DFT results

Compound & Space group & Case & Theory & Remark & Result & observed \\
\hline
intermetallic CoPt2Cu & P2/m, no. 10 & - & MACE-MPA-0 (machine-learned potential) & without LO-TO splitting & highest zone-center phonon frequency 227 cm-1 & - \\
tantalum ruthenium nickel silicide Ta2RuNiSi2 & R-3m, no. 166 & - & LDA & - & formation energy -0.13 eV/atom & - \\
Al2SeS & R3m, no. 160 & - & PBE+D3 & - & mean electron effective mass 0.49 m_e & - \\
Mn2Cu3ZnF12 & Cmmm & - & PBE+U & - & volume 12.6 Å³/atom & - \\
B1 lithium chloride & - & -2% biaxial strain in the (001) plane & PBE+D3(BJ) & without LO-TO splitting & highest zone-center phonon frequency 274 cm-1 & LiCl (Fm-3m): highest zone-centre phonon = 201 cm⁻¹ (film, far-infrared transmission) \\
lithium hydride & Fm-3m, no. 225 & - & PBEsol & - & density 0.838 g/cm³; mean distance to the nearest neighbour 1.990 Å; lattice constant a 3.979 Å; mean distance from the Li site to its 6 nearest neighbours 1.990 Å & density = 0.775 g/cm³ (298 K, X-ray lattice constant), a = 4.08 Å (NaCl type, 298 K) \\
manganese niobium oxide MnNbO4 & Cmmm, no. 65 & - & PET-OMat-S (machine-learned potential) & not the ground state & lowest optical phonon at the zone centre (negative if imaginary) -59.67 cm⁻¹ & - \\
intermetallic MnCo & P4/mmm, no. 123 & -2% biaxial strain in the (110) plane & MEAM (force field) & - & volume 11.3 Å³/atom & - \\
zirconium silicate & Cmmm, no. 65 & - & LDA & - & calculated smallest direct gap 1.343 eV & - \\
rock salt cesium chloride & Fm-3m, no. 225 & - & PBEsol & - & calculated band gap 4.79 eV & CsCl (Pm-3m): band gap = 8.3 eV \\
ThCr2Si2-type Pd2BaAs2 & - & +2.4% biaxial strain in the (001) plane & PBEsol & doubtful & longest distance from As to its first shell of neighbours 2.684 Å & - \\
sulfur & P3121, no. 152 & - & HSE06+D3(BJ) & - & calculated band gap 2.76 eV & S (orthorhombic, Fddd): band gap = 2.6 eV \\